First-principles data

PBE+D2 run on monoclinic PdAg2P2O7 (C2/c) finished: calculated energy gap = 1.15 eV
PBEsol run on tetragonal stannic fluoride (I4/mmm) finished: calculated energy gap = 3.23 eV
PBEsol run on monoclinic ordered Ge0.25Si0.75 (Cm), ε_[100] = -0.5%, uniaxial finished: calculated energy gap = 0.40 eV
PBE0 run on CuAu-ordered Ga2AsP (P-4m2) finished: calculated energy gap = 2.39 eV; vs measured: Ga2AsP (alloy, F-43m): band gap = 2.0 eV (300 K)
HSE06@PBE run on trigonal Al4Ga2PAs5 (P3m1), [0001]–[1-100] shear strain: +3.6% finished: calculated energy gap = 1.78 eV
PBE+D3 run on hexagonal SnAg3 (P-6m2), pressure: 2.5 GPa finished: calculated energy gap = 0.00 eV; vs measured: SnAg3 (Pmmn) at ambient pressure: band gap = 0 eV (a metal, no gap)
HSE06@PBE run on Sn2GeSiO8 (C2) finished: calculated energy gap = 4.42 eV
WC run on fcc iridium (Fm-3m) finished: calculated energy gap = 0.00 eV; vs measured: band gap = 0 eV (a metal, no gap)
HSE06@PBE run on monoclinic ordered Ga0.375Al0.625N (Cm), biaxially strained by -0.5% in the (001) plane finished: calculated energy gap = 4.64 eV
HSE06@PBE run on beta-bismuth(I) iodide finished: calculated energy gap = 1.13 eV; vs measured: band gap = 0.14 eV (ARPES on cleaved)
PBE0 run on rhombohedral ordered Mg0.5Zn0.5Se (R-3m) finished: calculated energy gap = 1.96 eV
HSE06 run on RuNbO4 (Cmmm) finished: calculated energy gap = 0.00 eV